DFT results

Q: What does DFT (r2SCAN) give for a (0001)-oriented surface of LuSc4N5 [R-3m]?
A: The work function is 2.3 eV.

Task: estimate the PBEsol result for WS2: monolayer WS2 with 1 S and 3 H added, structure 55f486.
Answer: energy from the start -2.55 eV

Task: estimate the PBEsol result for GaN: the GaN(10−10) surface with 1 B and 2 O added, and 1 N removed, structure 075ab1.
Answer: energy from the start -0.05 eV

Q: What does hybrid DFT (HSE06) give for IrPS [P21/c]?
A: The band gap by HSE06 is 0.00 eV.

Q: What does evGW0 give for Ca4O3(OH)2 [P-3m1]?
A: The calculated band gap is 7.3 eV.

Q: What does DFT (r2SCAN) give for Ni2In2Ga [P-3m1]?
A: The energy of formation is -0.3 eV per atom.

Q: What does r2SCAN give for Cu2O, doped with 10^15 cm⁻³ N, grown at 860 °C with anion share 1 and 10^0 bar of hydrogen, annealed at 500 °C (remark: hydrogen from H2 or its compound with the anion, whichever gives it the lower chemical potential)?
A: The log10 of the holes per cm³ is 20.23, the log10 of the compensating charge per cm³ is 15.97 and the supersaturation is -0.370 eV.

Q: What does DFT (r2SCAN) give for YRu2 [Fd-3m]?
A: The volume is 18 Å³ per atom.

Q: What does DFT (PBE) give for Cu–0.11% Zr with a grain size of 200 nm and Σ5(310) grain boundaries?
A: The activation energy of the metal in the covered boundary is 1.36 eV and the segregation energy is -1.80 eV.

Task: estimate the a hybrid's calculation of manganese's light (HSE06 ΔSCF on r2SCAN+U's structure, scaled to measurement) result for spinel ZnGa2O4.
Answer: energy of Mn²⁺'s emission 2.42 eV

Task: estimate the r2SCAN+rVV10 result for a (111)-oriented surface of K2CaRuH6 [Fm-3m].
Answer: ionization potential 2.1 eV

Task: estimate the DFT (r2SCAN) result for calcium-ferrite-type CaGa2O4 [Pnma].
Answer: volume 10 Å³ per atom
Experimentally, CaGa2O4 (P21/c) has a volume of 13.29 Å³/atom (diffraction).

Task: estimate the hybrid DFT (HSE06) result for delafossite AgInO2 [R-3m].
Answer: calculated band gap 1.6 eV
Experiment gives it a band gap of 2.05 eV (3-layer polytype, powder, diffuse reflectance).

Q: What does r2SCAN give for silicon alloyed with 35% germanium and grown at 400 °C with 10^19.4 gallium atoms per cubic centimeter (remark: in holes, at the solubility limit)?
A: The log10 of the doping limit per cm³ is 19.60.

Q: What does DFT (r2SCAN) give for PbMgTeO6 [P312]?
A: The volume is 12 Å³ per atom.

Q: What does DFT (PBE) give for La2Ir [I4/mcm]?
A: The energy of formation is -0.5 eV per atom.